triclinic AlHg₂NaBr₆ [P1, no. 1], gap: HSE06 / the Bethe-Salpeter equation (on r2SCAN's bands, from HSE06's gap) / optical gap (first bright exciton, based on the HSE06 fundamental gap) 2.96 eV
orthorhombic PtAc [Pnma, no. 62] / PBEsol, fully quasi-harmonic / PBEsol orientation-averaged coefficient of linear thermal expansion α at room temperature in the full quasiharmonic approximation 12.0 10⁻⁶/K
BaB2Se6 [Cmce] / r2SCAN+rVV10 / cell volume per atom 24.8 Å³ per atom [lab value: volume = 24.85 Å³/atom (diffraction)]
orthorhombic ZrScSi₄ [Amm2, no. 38] / r2SCAN meta-GGA / cell volume per atom 16.7 Å³ per atom
tetragonal Ni₂ScP₂ [I4/mmm, no. 139] / r2SCAN meta-GGA / ΔHf -1.01 eV/atom
triclinic MoHg₂O₂F₄ [P1, no. 1] / the Bethe-Salpeter equation (on r2SCAN's bands) / BSE-calculated electron–hole binding energy of the lowest-lying spin-singlet exciton 0.873 eV / energy separation from S1 to the first bright excitonic state 0.000 meV / E(first non-dark singlet) − E(S1) 0.000 meV / total oscillator strength of the lowest bright exciton 0.12 per nm³ / lowest bright exciton oscillator strength for optimally polarised light 0.4 per nm³ / singlet–triplet exchange splitting of the lowest exciton 174.5 meV
monoclinic vanadium dioxyfluoride [P2₁/m, no. 11] / HSE06 hybrid DFT / calculated smallest direct band-gap energy Eg,dir 4.29 eV
cubic SnCdAu [F4̄3m, no. 216] / DFT (PBEsol) / room-temperature resistivity 8.1 micro-ohm cm
cubic BePdSi [F4̄3m, no. 216] / DFT (PBEsol) / total magnetic moment per atom 0.00 μB per atom
tetragonal WVCsO₆ [P4₁, no. 76] / r2SCAN meta-GGA / ρ 5.78 g/cm3 / formation energy with respect to competing phases -2 meV per atom / energy of cohesion 5.85 eV/atom
orthorhombic Al₃RbP₆O₂₀ [C222₁, no. 20] / r2SCAN, at 300 K with vibrations / equilibrium volume at room temperature (r2SCAN + phonons) 12.92 Å³ per atom [lab value: volume = 12.64 Å³/atom (diffraction)]
trigonal BeV₅B₃P₃ [P3m1, no. 156] / r2SCAN+rVV10 / cell volume per atom 10.6 Å³ per atom
orthorhombic WTiO₂F₆ [Amm2, no. 38] / r2SCAN+rVV10 / ΔHf -3.14 eV/atom
α-ThSi2-type lanthanum disilicide / r2SCAN meta-GGA / ρ 4.94 g/cm3 / formation energy with respect to competing phases -13 meV per atom / energy of cohesion 5.13 eV/atom / D(EF) 0.44 per eV per atom [lab value: density = 5.1 g/cm³]
orthorhombic Hg₂AsCl [Pmma, no. 51] / r2SCAN+D4 / total magnetic moment per atom 0.00 μB per atom
trigonal copper monosulfide [P3̄m1, no. 164] / r2SCAN+rVV10 / total magnetic moment per atom 0.00 μB per atom
tetragonal Cu₂LiP₂ [I4/mmm, no. 139] / r2SCAN meta-GGA / electrical resistivity due to phonon scattering at room temperature in the direction of highest conductivity, calculated with r²SCAN 8.52 micro-ohm cm / resistivity anisotropy ρ_max/ρ_min (r2SCAN) 1.3 / electron-phonon resistivity at 77 K in the Ziman approximation 1.37 micro-ohm cm / r2SCAN phonon-limited TCR at room temperature 0.384 % per K / τ_Drude (300 K, r2SCAN) 20.3 fs / unscreened plasma frequency ωp from the r²SCAN functional 4.90 eV
monoclinic MoTi₃Y₂O₁₂ [P2₁/c, no. 14] / r2SCAN meta-GGA / clamped-ion dielectric permittivity ε(∞) 5.71 / lowest optic-mode frequency ω_opt,min 60 cm-1 / top of the phonon spectrum at Γ with the LO–TO correction applied 892 cm-1
cubic AlInCs₂F₆ [Fm3̄m, no. 225] / r2SCAN+rVV10 / total magnetic moment per atom 0.00 μB per atom
trigonal SnGd₂S₂Br₄ [P3̄m1, no. 164] / r2SCAN+rVV10 / maximum on-site magnetic moment 6.96 μ_B / saturation magnetisation μ_0M_s 0.00 T / energy gain of the FM state over the most stable alternative spin configuration -1 meV per magnetic atom
monoclinic gallium telluride / HSE06 hybrid DFT / calculated band gap 1.68 eV [lab value: band gap = 1.66 eV (layered, 300 K)]
tetragonal AlInCaS₄ [I4̄, no. 82] / r2SCAN, for one domain at 0 K / abs(d33) 0.0 pC/N
monoclinic La₂O₆C₄ [C2/m, no. 12] / r2SCAN meta-GGA / clamped-ion dielectric permittivity ε(∞) 3.78
CaLaOs4Si4 [P4/mmm] / r2SCAN+rVV10 / ΔHf -0.65 eV/atom